Simulation summary

crystal & symmetry & system & functional & calculated bandgap energy [eV] & experimental value \\
\hline
tetragonal BaO2 & I4/mmm & -1.5% uniaxial strain along [110] & r²SCAN & 2.8 & - \\
Ga2O3 & Pbcn & -2% uniaxial strain along [001] & DD-r2SCANH & 5.5 & Ga2O3 (C2/m): optical gap 4.92 eV (the energy of the lowest exciton, at an unstated temperature, by spectroscopic ellipsometry, on a single crystal) \\
Ba2AsI & R3m, No. 160 & - & HSE & 2.1 & - \\
Ta3TiW2C3 & P3m1 & - & HISS & 0.0 & - \\
WMo2Pt & Ama2, No. 40 & at the lattice parameters of TiMo2Pt & optB88-vdW & 0.0 & - \\
molybdenum dinitride & P63/mmc, No. 194 & +2.4% [1-100] uniaxial strain, lateral dimensions fixed & LDA & 1.1 & - \\
RbY2TlS4 & P-6m2, No. 187 & - & HSE & 2.8 & - \\
HfAu2Al & Fm-3m, No. 225 & - & PBEsol+SOC & 0.0 & - \\
AlPbO3 & P-31m, No. 162 & - & HSE12 & 1.8 & - \\
ScGaZnO4 & R3m & -0.75% biaxial strain in the (0001) plane & HSE & 4.2 & - \\
LuAlSi & Cmcm, No. 63 & - & HSE & 0.0 & - \\
Ta2VMo3 & P4/mmm, No. 123 & - & HSE & 0.0 & - \\
BeCd2Te3 & P3m1, No. 156 & under biaxial strain of -1.2% in the (0001) plane & evGW0@r2SCAN & 2.1 & - \\
ordered In0.6Al0.4As0.2Sb0.8 & R3m, No. 160 & - & HSE & 0.3 & - \\
BP & Fm-3m & - & HSE & 0.0 & BP (adamantine, F-43m): band gap 2.0 eV (300 K) \\
cubic zinc monosulfide & - & - & DD-r2SCANH & 4.0 & band gap 3.54 eV (sphalerite, 298 K) \\
In3AlAs2Sb2 & Pmm2 & +3% uniaxial strain along [010] & GW (G₀W₀@r2SCAN) & 0.4 & - \\
Hf3NbAl2C2 & P3m1, No. 156 & - & SOGGA & 0.0 & - \\
Zr2TaCN & C2, No. 5 & at the lattice parameters of Zr2VCN & r2SCAN+SOC & 0.0 & - \\
Pt2Cu3 & R-3m, No. 166 & - & LDA (VWN) & 0.0 & - \\
Mg2BeZn3Te6 & P3m1, No. 156 & - & MN15 & 3.5 & - \\
SnSiO4 & Cmmm & at 10 GPa & DD-r2SCANH & 5.9 & - \\
ZrMo3N2 & Amm2, No. 38 & - & HSE & 0.0 & - \\
MgCd3SeSTe2 & Pm & - & HSEsol & 1.5 & - \\